{"compound": "Cu1 In2", "space_group": "P-3m1", "system": "under an applied pressure of 2 GPa", "method": "PBEsol", "lowest zone-center optical phonon frequency (negative if imaginary) [cm⁻¹]": 63.02}
{"compound": "Sc2InGaS6", "space_group": "R3", "method": "PBE", "calculated E_g (direct) [eV]": 1.048}
{"compound": "ilmenite-type ZnSnO3", "system": "under biaxial strain of +2% in the (0001) plane", "method": "PBEsol", "remark": "without LO-TO splitting", "highest-frequency Γ mode without LO–TO splitting [cm⁻¹]": 583}
{"compound": "Cu1 Gd2 O4", "space_group": "I4/mmm", "system": "-1.5% axial strain in the [110] direction", "method": "PBEsol", "remark": "doubtful", "DOS near E_F (about ±0.2 eV) [states/eV per atom]": 0.107, "spin polarization P close to the Fermi level [%]": 9.83}
{"compound": "Ag1 O2 Sc1", "space_group": "R-3m", "system": "same cell size and shape as KScO2", "method": "LDA", "lowest zone-center optical phonon frequency (negative if imaginary) [cm⁻¹]": -75.15}
{"compound": "Mg2SnSiN4", "space_group": "I-4", "system": "+3% biaxial strain in the (100) plane", "method": "PBEsol", "c-axis length [Å]": 9.062, "ρ [g/cc]": 4.170, "mean distance to the closest neighbouring atom [Å]": 1.898, "shortest Sn–X distance (X in the first shell) [Å]": 2.075, "longest Sn bond length in the first coordination shell [Å]": 2.084, "out-of-plane strain normal to (100) [%]": -3.319}
{"compound": "Ge4 Ni2 Pd1 Pt1", "space_group": "Pm", "method": "MACE-MPA-0 (machine-learned potential)", "mean atomic volume [Å3/atom]": 15.2}
{"compound": "rhombohedral LaFeO3", "space_group": "R-3c", "method": "SevenNet-0 (machine-learned potential)", "mean atomic volume [Å3/atom]": 12.5, "experimental value": "LaFeO3 (Pnma): volume = 12.11 Å³/atom (diffraction)"}